First-principles data

CsRbCd₂P₂ [P4mm], under biaxial strain of +1.6% in the (001) plane, other dimensions fixed | r2SCAN meta-GGA | strain energy per atom: 3.284 meV atom⁻¹ | average in-plane stress (σxx + σyy)/2 (tensile > 0): 1.096 GPa
RbAuC2 [P42/mmc] | WC | volume per atom: 26 A^3/atom
CsKOsO₄ [I-4] | HSE06 hybrid DFT | electron band mass: 3.29 mₑ
Au₂HgSiS₃Te [Cm], (001) biaxial strain, ε = +1.5% | r2SCAN meta-GGA | strain energy per atom: 1.053 meV atom⁻¹ | average in-plane stress (σxx + σyy)/2 (tensile > 0): 0.422 GPa
MgHgSe₂ [I-42d] | DD-r2SCANH | theoretical band-gap energy: 2.0 eV
RbBaAgVSe4 [I-4] | DFT (PBEsol) (remark: without LO-TO splitting) | highest-frequency Γ mode without LO–TO splitting: 324 cm^-1
ZrAgCu₄ [F-43m] | r2SCAN meta-GGA | ρ_calc: 9.028 g/cm3 | average nearest-neighbor distance ⟨dNN⟩: 2.586 Å | lattice constant a: 6.935 Å | mean distance d_avg of the 16 nearest atoms from the Ag site: 2.906 Å; vs measured: a = 6.96 Å (polycrystal, X-ray powder diffraction)
Ir2AgAuSn8 [I4/mmm], +2.25% shear strain between [001] and [100] | r2SCAN+SOC | DOS within ~0.4 eV of EF: 0.393 states/eV per atom | strain energy per atom: 0.796 meV atom⁻¹ | σ_shear: 0.502 GPa
A15 V₃Ir [Pm-3n], under +1.5% shear between [001] and [110] | HSE06 hybrid DFT (remark: without LO-TO splitting) | highest-frequency Γ mode without LO–TO splitting: 332 cm^-1
Si₃GeO₈ [P1] | PET-OMat-S (machine-learned potential) | volume per atom: 16 A^3/atom
Cd₃Zn₂Se₂Te₃ [Imm2], (010) biaxial strain, ε = +2% | r2SCAN meta-GGA | frequency of the lowest Γ-point optical mode (negative values denote imaginary frequencies): 30.12 cm^-1
TlCdInI₂Br₄ [C2] | MACE-MPA-0 (machine-learned potential) | transverse acoustic velocity vT in polycrystalline form: 1.060 km/s | θD from the mean sound velocity: 104.2 K
ScNbO₄ [I4₁/a] | DFT (PBEsol) | volume per atom: 11 A^3/atom
Ag₂Ru₅ [I4/mmm], lattice fixed to that of Ag₂Cu₅ | HSE06 hybrid DFT | DOS within ~0.2 eV of EF: 0.800 states/eV per atom
orthorhombic SiS2 [Ibam] | DFT-LDA (remark: doubtful: it relaxed to a cell whose proportions differ from the given one's by over 8%) | volume per atom: 23 A^3/atom; vs measured: volume 24.96 Å³/atom (diffraction)
Sr₂NF [R-3m] | mBJ (remark: doubtful) | hole effective mass (harmonic mean over directions): 4.481 mₑ